DFT results

Q: What does PBE give for AlAu3LaSn [#10]?
A: The density of states within about 0.4 eV of the Fermi level is 0.402 states/eV per atom.

Experimentally, GaSe (P63/mmc) has a = 3.755 Å (β (GaS type), β assignment uncertain) and a density of 5.03 g/cm³ (hexagonal).
Task: estimate the PBE+D3(BJ) result for beta-GaSe [#194].
Answer: lattice constant a 3.770 Å, lattice constant c 15.94 Å, density 5.034 g/cm³, mean distance to the nearest neighbour 2.460 Å and mean spacing of the layers 7.970 Å

Task: estimate the PBE result for a neutral C interstitial in MoN [P63/mmc] (32-atom cell, N-rich).
Answer: formation energy 4.13 eV

Task: estimate the PBEsol result for HfMoP2 [#44].
Answer: volume 15.8 Å³ per atom

Q: What does PBE give for the (110) surface of C2GeSi3 [#20] (9.1 Å film)?
A: The surface energy is 1.18 J/m².

Task: estimate the r2SCAN result for CdHg3Te6Zn2 [#8].
Answer: mean distance from Zn to its 4 nearest neighbours 2.674 Å and mean distance from Cd to its 4 nearest neighbours 2.816 Å

Q: What does vdW-DF-cx give for a tellurium-on-sulfur substitution (site 5 of 5) in Hf3S5Se [#156] (1 in 20) (remark: doubtful: it includes the strain energy of another functional's geometry)?
A: The substitution energy is 1.51 eV.

Task: estimate the PBEsol result for a neutral missing silicon atom in GeO8Si2Sn [#12] (36-atom cell).
Answer: mean outward shift of the defect site's first shell of neighbours 0.191 Å and largest shift of a host atom 0.364 Å

Task: estimate the PBE+D3(BJ) result for a germanium-on-gallium substitution (next to 1 Ga and 3 S) in AlGaSSe [#156] (1 in 8).
Answer: lattice constant a 3.682 Å, lattice constant c 15.89 Å, mean distance from the doped site to its 4 nearest neighbours 2.461 Å and change in volume per atom 0.552 %

Task: estimate the PBE result for a sheet of TiSnS2Se2.
Answer: work function 5.88 eV

Task: estimate the PBE result for a neutral Cu-on-Pt antisite in Ir2PtCuAl4 [Pm] (32-atom cell, from the pure elements).
Answer: formation energy 1.10 eV

Task: estimate the r2SCAN result for a neutral Si vacancy in Si2N2O [Cmc21] (30-atom cell).
Answer: net spin moment of the cell 4 μB and largest spin moment on one atom 0.644 μB

As measured, bulk GeO2 (rutile, P42/mnm) has a band gap of 4.68 eV (10 K, optical absorption).
Q: What does PBE+D3(BJ) give for the (100) surface of rutile GeO2 (6.7 Å film)?
A: The calculated smallest direct gap is 2.215 eV.

Measurements on LiNbO3 (rhombohedral, R3c) find a formation enthalpy of -1342 kJ/mol, or -2.782 eV/atom (powder, 298 K, oxide melt solution calorimetry with thermochemical cycle).
Task: estimate the PBEsol result for ilmenite-type LiNbO3 [#148].
Answer: formation energy -2.65 eV per atom

Q: What does PBEsol give for a neutral oxygen interstitial defect in N2TiZr [#123] (32-atom cell, from the pure elements)?
A: The formation energy is -0.04 eV.

When SSeSn (alloy, P-3m1) is measured, the band gap is 1.59 eV (nanostructure, diffuse reflectance).
Task: estimate the PBE+D3 result for a sheet of SSeSn [#8] (1 layer).
Answer: calculated band gap 0.95 eV

Task: estimate the MACE-MPA-0 (machine-learned potential) result for BGaP2 [#156].
Answer: volume 15.7 Å³ per atom

Q: What does r2SCAN give for a neutral missing copper atom in Al3Cu [#12] (48-atom cell, Cu-rich)?
A: The formation energy is 0.93 eV.

Task: estimate the PBEsol result for the (110) surface of GeMoSi [#107] (4.6 Å film).
Answer: work function 4.31 eV

Q: What does PBEsol give for a phosphorus-on-tellurium substitution (3-fold site) in Sb4Se3Te3 [#2] (1 in 9)?
A: The substitution energy is 0.92 eV.

Q: What does r2SCAN give for a sulfur-on-nitrogen substitution in layered hexagonal AlN [#194] (1 in 24)?
A: The lattice constant a is 3.328 Å, the lattice constant c is 4.178 Å, the mean distance from the doped site to its 5 nearest neighbours is 2.222 Å and the change in volume per atom is 3.493 %.

Measurements on the (111) surface of Ag (Fm-3m) find a work function of 4.5 eV (single crystal, (111) face, 298 K, UPS secondary electron cutoff).
Task: estimate the PBEsol result for the (111) surface of Ag [Fm-3m] (9.4 Å film).
Answer: work function 4.67 eV

Experiment gives NiTe2 (P-3m1) a band gap of 0 eV (a metal, no gap).
Q: What does revPBE give for 1T-NiTe2 [P-3m1]?
A: The calculated band gap is 0.00 eV.

Task: estimate the B3PW91 result for Al2SeTe [#187].
Answer: calculated band gap 1.89 eV

Experimentally, bulk AgInTe2 (I-42d) has a smallest direct gap of 1.12 eV (300 K, absorption).
Task: estimate the HSE06@PBE result for the (110) surface of AgInTe2 [#122] (6.8 Å film).
Answer: calculated smallest direct gap 1.865 eV

Q: What does PBEsol give for the (11-20) surface of Hg2S5Zn3 [#160] (3.9 Å film)?
A: The surface energy is 0.27 J/m².

Q: What does PBEsol give for a phosphorus-on-oxygen substitution (site 3 of 3) in O5Ta2 [#65] (20% P)?
A: The net spin moment of the cell is 0.985 μB and the largest spin moment on one atom is 0.305 μB.

Q: What does LDA give for AgAl5 [#10]?
A: The lattice constant a is 4.873 Å, the lattice constant b is 2.870 Å and the lattice constant c is 6.795 Å.

Q: What does LDA give for Ti4TaNb2Al9 [Pmmm]?
A: The density of states within about 0.4 eV of the Fermi level is 0.622 states/eV per atom.

Task: estimate the HSE06@PBE result for a sheet of GaIn3Se3Te [#8] (2 layers) (remark: doubtful).
Answer: electron affinity 4.37 eV

Task: estimate the MACE-MPA-0+D3(BJ) (machine-learned potential) result for a neutral missing phosphorus atom (site 3 of 4) in AlIn6P7 [#119] (28-atom cell, from the pure elements).
Answer: formation energy 2.64 eV

Task: estimate the PBEsol result for the (11-20) surface of layered LiMoO2 [R-3m] (4.1 Å film).
Answer: mean distance to the nearest neighbour 2.002 Å, distance between the film's outermost nuclei 2.824 Å and shortest distance between two atoms 1.977 Å